Computed values

SevenNet-l3i5 (machine-learned potential) run on ZnInGeN3 (P21), Al substituting for Ge, 1 in 6 finished: substitution energy = -1.5 eV
HISS run on CdHg2S3 (Cmc2_1, orthorhombic), Cu(Hg), 1 of 12 replaced (remark: doubtful) finished: calculated widest gap near the Fermi level = 0.703 eV, calculated gap between filled and empty levels = 0.703 eV, net spin moment of the cell = 1 μB
DFT (r2SCAN) run on Mg3CdIr4Rh4Al4 (P-43m, cubic) finished: formation energy = -0.7 eV per atom
r²SCAN+rVV10+SOC run on In4GaAs3Sb2 (R3m, rhombohedral) (remark: doubtful: it includes the strain energy of another functional's geometry) finished: formation energy = -0.2 eV per atom
HSE03 run on AgCuIn4 (Fmmm, orthorhombic) finished: density of states within about 0.4 eV of the Fermi level = 0.320 states/eV per atom
r²SCAN0 run on CsSn2Br5 (Fmmm, orthorhombic) finished: calculated widest gap near the Fermi level = 4.098 eV, calculated gap between filled and empty levels = 4.098 eV [experimental value: CsSn2Br5 (I4/mcm): band gap = 3.3 eV (powder, diffuse reflectance)]
HSE06+D3 run on ordered HfS1.5Te0.5 (C2/m, monoclinic), sheet, 2L finished: calculated smallest direct gap = 0.720 eV
DFT (PBEsol) run on Be3HgTe4 (P-43m, cubic) finished: hole mass (harmonic mean over directions) = 0.260 m_e, shear modulus (Hill average) = 28.37 GPa, Young's modulus (Hill average) = 72.68 GPa, elastic constant C11 = 82.78 GPa, elastic constant C12 = 41.57 GPa, elastic constant C44 = 35.15 GPa
hybrid DFT (HSE06) run on MgBeZn2Te4 (P3m1, trigonal) finished: calculated widest gap near the Fermi level = 2.626 eV, calculated gap between filled and empty levels = 2.626 eV
DFT (r2SCAN) run on VBiO3 (Pnma, orthorhombic), (1 0 0) surface, 5.6 Å thick finished: surface energy = 0.8 J/m²
DFT (r2SCAN) run on stannite Cu2HgSnTe4 finished: lattice constant a = 6.264 Å, lattice constant c = 12.35 Å [experimental value: a = 6.191, c = 12.263 Å (stannite, 300 K)]
DFT (LDA) run on Y3MnAl3SiGe (P-6, hexagonal) finished: volume = 18 Å³ per atom
OFR2 run on Ba2TaS2Se2 (I4/mmm, tetragonal) finished: density of states within about 0.2 eV of the Fermi level = 0.507 states/eV per atom
hybrid DFT (HSE06) run on TiNiAl2 (P3m1, trigonal), Al(Ti)^×, relative to the pure elements, supercell of 36 atoms (remark: doubtful: it includes the strain energy of another functional's geometry) finished: formation energy = -0.6 eV
hybrid DFT (HSE06) run on SrTe3 (P-42_1m, tetragonal) finished: calculated band gap = 1.3 eV
WC run on Ti5Ru4Zn (P4/mmm, tetragonal), V(Ru)^× (site 2 of 2), relative to the pure elements, supercell of 40 atoms (remark: doubtful: it includes the strain energy of another functional's geometry) finished: formation energy = 3.2 eV